Computed values

| crystal | space group | case | theory | remark | result | measured |
|---|---|---|---|---|---|---|
| AlCuPdZr | F-43m | - | r²SCAN | - | electron-phonon resistivity at 300 K 43 μΩ cm | - |
| GaSe2Y | R-3m | - | HSE | - | length of lattice vector a 4.112 angstrom; length of lattice vector c 21.82 angstrom; mass density 4.934 g/cm3; mean distance to the closest neighbouring atom 2.932 angstrom | - |
| B2FeMn | Amm2 | (001) in-plane biaxial strain of +1.5% | GGA-PBEsol | - | magnetization M 0.8 Bohr magnetons per atom | unstrained B2FeMn (alloy, Pnma): saturation moment per atom = 0.6816 μB (magnetometry) |
| Cl6CsInK2 | R3 | (0001) in-plane biaxial strain of -2% | B3PW91 | - | calculated lowest direct band-gap energy E_dir 5.585 eV | - |
| Cl6CsSb | R-3 | (0001) in-plane biaxial strain of +1.2% | r²SCAN | - | volume per atom 31 Å³ per atom | - |
| CNbRuV | P-3m1 | - | GGA-PBEsol | - | C33 484.1 GPa; C44 41.71 GPa; Poisson's ratio (Voigt–Reuss–Hill average) 0.363; polycrystalline longitudinal sound velocity 6.513 km/s; isotropic aggregate VS 3.016 km/s; θD^el 437.5 K | - |
| zinc blende Si0.5Ge0.5 | F-43m | - | RPA@r2SCAN | - | formation enthalpy 0.0 eV per atom | - |
| HfV2SSe5 | P3m1 | - | GGA-PBEsol | doubtful: it includes the strain energy of another functional's geometry | formation enthalpy -0.9 eV per atom | - |